First-principles data

According to PET-OMat-S (machine-learned potential), TiMoCo3Pt3 (P-4m2, no. 115) ((001) biaxial strain, ε = -2.25%) has an energy relative to the unstrained cell of 13.54 meV/atom and a mean in-plane stress, positive in tension of -7.240 GPa.
At the DFT (r2SCAN) level, germanium(IV) sulfide (P4_12_12, no. 92) shows an electron effective mass of 0.66 electron masses.
At the HSE12s level, barium cuprate (Cmmm, no. 65) (under uniaxial strain of +0.8% in the [010] direction) shows a volume of 15.2 Å³ per atom.
According to rev-vdW-DF2, hafnium tetrachloride (P2/c, no. 13) (ε_biax = +2% in the (001) plane, all other strains zero) (remark: doubtful) has a hole mass (harmonic mean over directions) of 1.828 m_e.
At the DFT (r2SCAN) level, Ga2O3 (Pbcn) shows a density of 6.586 g/cm³, a mean distance to the nearest neighbour of 1.941 Å, a lattice constant a of 7.363 Å, a lattice constant b of 5.011 Å, a lattice constant c of 5.124 Å and a mean distance from the Ga site to its 6 nearest neighbours of 2.012 Å. As measured, Ga2O3 (hexagonal) has a density of 6440 kg/m³.
At the HSEsol level, Mg2Pt10As3P (C2) shows a density of states within about 0.4 eV of the Fermi level of 0.345 states/eV per atom.
According to DFT (r2SCAN), TaPd2Au (R-3m) has a bulk modulus of 173 GPa.
At the hybrid DFT (HSE06) level, LaYCu4Si4 (Cmmm, no. 65) shows a volume of 16.5 Å³ per atom.
According to hybrid DFT (HSE06), Ba2GaNbO6 (P4/mmm, no. 123) (under uniaxial strain of -0.8% in the [100] direction) has a computed smallest direct gap of 2.565 eV, an energy relative to the unstrained cell of 0.654 meV/atom and a uniaxial stress, positive in tension of -2.094 GPa.
At the DFT (r2SCAN) level, Sc3Cd2In (P4/mmm, no. 123) shows an elastic constant C33 of 86.64 GPa, an elastic constant C44 of 64.12 GPa and a Poisson's ratio (Hill average) of 0.311.
According to GAM, neptunium trihydride (P-3m1, no. 164) (ε_biax = +3.6% in the (0001) plane, all other strains zero) (remark: doubtful: the average over energy may be far from the value at the Fermi level itself, and can even change the other way) has a density of states within about 0.4 eV of the Fermi level of 0.975 states/eV per atom.
At the r2SCANh level, Lu4AlSiNO8 (P2_1/c, no. 14) shows a computed smallest direct gap of 5.197 eV.
At the MS-B86bl level, Sc2Rh4ZnPb (R-3m) (remark: doubtful: it includes the strain energy of another functional's geometry) shows a formation energy of -0.71 eV per atom.
At the DFT (r2SCAN) level, Ag2Cu3 (R-3m) shows a volume of 14.0 Å³ per atom.
According to DFT (r2SCAN), Sc4In3N7 (I4mm, no. 107) has a hole mass (harmonic mean over directions) of 0.721 m_e.
According to DFT (r2SCAN), Ba3NiO4 (R-3c, no. 167) has a volume of 18.4 Å³ per atom.
At the MACE-MPA-0 (machine-learned potential) level, Cu3Ir4 (I4/mmm, no. 139) shows a lowest optical phonon at the zone centre (negative if imaginary) of 51.93 cm⁻¹.
According to hybrid DFT (HSE06), RbK2Cu3P2 (R-3m, no. 166) (ε = +2.25% along [11-20], all other strain components zero) has a mean distance to the nearest neighbour of 2.707 Å, a shortest distance from Cu to its first shell of neighbours of 2.251 Å and a longest distance from Cu to its first shell of neighbours of 2.257 Å.
According to hybrid DFT (HSE06), strontium metatantalate (P-31m, no. 162) has a computed smallest direct gap of 6.042 eV. When SrTa2O6 (orthorhombic, Pnma) is measured, the band gap is 4.4 eV.
According to r2SCAN+D3(BJ)-ATM+SOC, NbSn4S6Se4 (P3m1, no. 156) has a formation energy of -0.61 eV per atom.
According to DFT (PBEsol), FeCoAl (I4mm) has a volume of 11.4 Å³ per atom.
At the DFT (r2SCAN) level, Sc3RhCu2Al3 (P-62m) shows a volume of 16.9 Å³ per atom.
At the RPA@r2SCAN level, calcium silicofluoride (R-3, no. 148) shows a formation energy of -3.71 eV per atom. When CaSiF6 (tetragonal) is measured, the formation enthalpy is -2824 kJ/mol, or -3.659 eV/atom (298.15 K).
At the HSE12 level, uranium diantimonide (Pnma, no. 62) shows a largest spin moment on one atom of 2.073 μB. Experimentally, USb2 (ZrSiS type, P4/nmm) has an ordered moment of 1.9 μB (for U).
At the MACE-MPA-0 (machine-learned potential) level, IrGe2 (Fm-3m, no. 225) shows a formation energy of -0.25 eV per atom.
According to PET-OMAD-S (machine-learned potential), In5AlN4Sb2 (P3m1, no. 156) has a volume of 19.0 Å³ per atom.
At the r2SCAN+rVV10 level, Pt4S5Te3 (Pm) (remark: doubtful: it includes the strain energy of another functional's geometry) shows a formation energy of -0.44 eV per atom.
According to DFT (PBEsol), DyZnSi (P-6m2, no. 187) has a density of states within about 0.2 eV of the Fermi level of 2.604 states/eV per atom, a mean Fermi velocity of 1.029 10⁵ m/s, a spin polarisation near the Fermi level of -84.17 % and a largest spin moment on one atom of 4.775 μB.
According to hybrid DFT (HSE06), lithium selenide (Pn-3m, no. 224) has a volume of 27.5 Å³ per atom. Measurements on Li2Se (Fm-3m) find a volume of 18.05 Å³/atom (diffraction).
According to mTASK, La2ZrScGa4 (P4/mmm, no. 123) has a density of states within about 0.2 eV of the Fermi level of 0.546 states/eV per atom.
At the PET-MAD-S 1.6+D3(BJ) (machine-learned potential) level, cinnabar-type mercuric selenide (P = 2 GPa) shows a volume of 25.1 Å³ per atom. Measurements on HgSe (F-43m) at ambient pressure find a volume of 28.15 Å³/atom (diffraction).
According to hybrid DFT (HSE06), Sc5MnPd4 (P4/mmm, no. 123) (magnetic moments reversed on every other (001) plane) has a magnetic moment of 0.00 μB per atom.